Calculated properties

PbAlZr$_3$Hf$_3$ in R$\bar{3}$, rhombohedral; SevenNet-l3i5 (machine-learned potential); volume 21.5 Å³/atom
Pt$_3$NiCo$_2$ in P$\bar{3}$m1, trigonal; PET-OMat-S (machine-learned potential) (remark: without LO-TO splitting); highest zone-center phonon 211 cm-1
MoFeIn in I4mm; PET-OMat-S (machine-learned potential) (remark: without LO-TO splitting); highest zone-center phonon 254 cm-1
MoNbN$_2$ in P3m1, trigonal; SevenNet-l3i5 (machine-learned potential); shear modulus (Hill average) 116.7 GPa; Young's modulus (Hill average) 312.4 GPa; elastic constant C11 456.5 GPa; elastic constant C12 257.4 GPa; elastic constant C13 202.0 GPa; elastic constant C33 680.1 GPa
CSi2N4 in P21/m; PET-OMAD-S (machine-learned potential); formation energy -0.58 eV/atom
TiTe$_2$, 2D sheet; r²SCAN; density of states within about 0.2 eV of the Fermi level 0.366 states/eV per atom; mean in-plane Young's modulus of the sheet 47.37 N/m
VTiC$_2$ in R$\bar{3}$m, rhombohedral; r²SCAN; density of states within about 0.2 eV of the Fermi level 0.409 states/eV per atom; mean Fermi velocity 4.261 10⁵ m/s
Mo$_4$S$_3$Se$_4$Te in Cm, monoclinic; PET-MAD-S 1.6+D3(BJ) (machine-learned potential); shear modulus (Hill average) 29.38 GPa; Young's modulus (Hill average) 71.65 GPa; Poisson's ratio (Hill average) 0.220
NaCl-type LaP, +2.4% biaxial strain in the (001) plane, other dimensions held; PBE (remark: without LO-TO splitting); highest zone-center phonon 165 cm-1
BAlPSb in Pmm2; PBE+D3; formation energy 0.08 eV/atom
BiAgO$_2$ in P2$_1$/m, monoclinic; LDA; shortest distance from Bi to another atom 2.170 Å
ZrAg$_2$BaTe$_4$ in Cmm2, orthorhombic, at 4 GPa; MACE-MPA-0 (machine-learned potential) (remark: doubtful: it relaxed to a cell whose proportions differ from the given one's by over 8%); volume 30.8 Å³/atom
fluorite-type CuAl$_2$; r²SCAN; lowest optical phonon at the zone centre (negative if imaginary) 268.2 cm⁻¹
rhombohedral ScF$_3$ in R$\bar{3}$c, rhombohedral; PBEsol; volume 16.3 Å³/atom [experiment: ScF3 (Pm-3m): volume = 16.15 Å³/atom (300 K, diffraction)]
WMoS2Te2 in P-6m2; rev-vdW-DF2 (remark: doubtful); elastic constant C44 15.91 GPa; Poisson's ratio (Hill average) 0.232
Sn2GeSi in R3m, -3% uniaxial strain along [0001], other dimensions held; LDA; density of states within about 0.2 eV of the Fermi level 0.188 states/eV per atom; uniaxial stress, positive in tension -3.679 GPa